Calculated properties

rutile GeO2, +1.5% biaxial strain in the (001) plane
functional: rigid-ion Morse (force field)
E_strained − E_unstrained: 6.230 meV atom⁻¹
⟨σ_∥⟩ (tension positive): 6.813 GPa

α-Ti [No. 194]
functional: PET-OMAD-S (machine-learned potential)
C44: 41.94 GPa
Poisson's ratio (Voigt–Reuss–Hill average): 0.309
isotropic aggregate V_P: 6.020 km s⁻¹
transverse acoustic velocity v_T in polycrystalline form: 3.167 km s⁻¹
elastic-constant Debye temperature T_D: 412.5 K
experimental value: C44 = 46.7 GPa (hcp), Poisson's ratio = 0.32 (α hcp), longitudinal speed of sound = 6000 m/s (293 K), transverse speed of sound = 3.125 km/s (polycrystal, 295 K), Debye temperature = 430 K (approximate value)

ZnSiN2 [No. 156]
functional: DFT (LDA)
hole effective mass (harmonic mean over directions): 0.684 mₑ
arithmetic mean of the Voigt and Reuss shear moduli: 100.9 GPa
modulus of elasticity (Hill average): 258.1 GPa
C11: 335.3 GPa
C12: 128.8 GPa

CsCl-type RuSi [No. 221], +0.75% uniaxial strain along [110]
functional: PET-OMAD-S (machine-learned potential)
lowest zone-centre optic mode frequency (negative when imaginary): 225.4 1/cm

γ-CuTi [No. 129]
functional: DFT-PBEsol
in-plane ρλ product: 9.465 10⁻¹⁶ Ω m²
ρ × λ parallel to the c axis: 13.54 10⁻¹⁶ Ω m²

AlN, +1% uniaxial strain along [11-20]
functional: DFT-PBEsol
mean atomic volume: 10.5 Å³/atom
experimental value: unstrained AlN (P63mc): volume = 10.43 Å³/atom (diffraction)

SnAuY [No. 186]
functional: DFT (r2SCAN)
mean atomic volume: 23.5 Å³/atom
experimental value: volume = 22.87 Å³/atom (diffraction)

Cu2CoTi [No. 99]
functional: DFT (LDA)
ΔH_f: -0.14 eV atom⁻¹